{"formula": "La2Ag2SiGa", "sg": "P3m1", "xc": "optB88-vdW", "remark": "doubtful: it includes the strain energy of another functional's geometry", "formation energy [eV per atom]": -0.47}
{"formula": "delafossite CuGaO2", "sg": "R-3m, no. 166", "xc": "r2SCAN", "volume per atom [Å³/atom]": 10.9, "observed": "volume = 11.32 Å³/atom (diffraction)"}
{"formula": "RuPtGa2", "sg": "P4/mmm", "xc": "PBEsol", "bulk modulus B [GPa]": 215}
{"formula": "orthorhombic GeS", "sg": "Pnma, no. 62", "case": "sheared by +4.5% between the [010] and [100] axes", "xc": "HSE06", "calculated smallest direct gap [eV]": 1.734, "observed": "unstrained GeS (Pnma): smallest direct gap = 1.59 eV (single crystal, 295 K, photoreflectance)"}